Simulation summary

When Ag$_4$Pt (R$\bar{3}$m) is calculated with LDA, the density of states within about 0.4 eV of the Fermi level is 0.334 states/eV per atom.
When spinel MgV2O4 (Fd-3m) is calculated with LDA (remark: not the ground state), the density of states within about 0.4 eV of the Fermi level is 0.723 states/eV per atom, the spin polarisation near the Fermi level is 60.01 % and the largest spin moment on one atom is 1.269 μB. Measurements on it find an ordered moment of 0.47 μB (for V, the component along c, at a low temperature, by neutron diffraction, on a single crystal).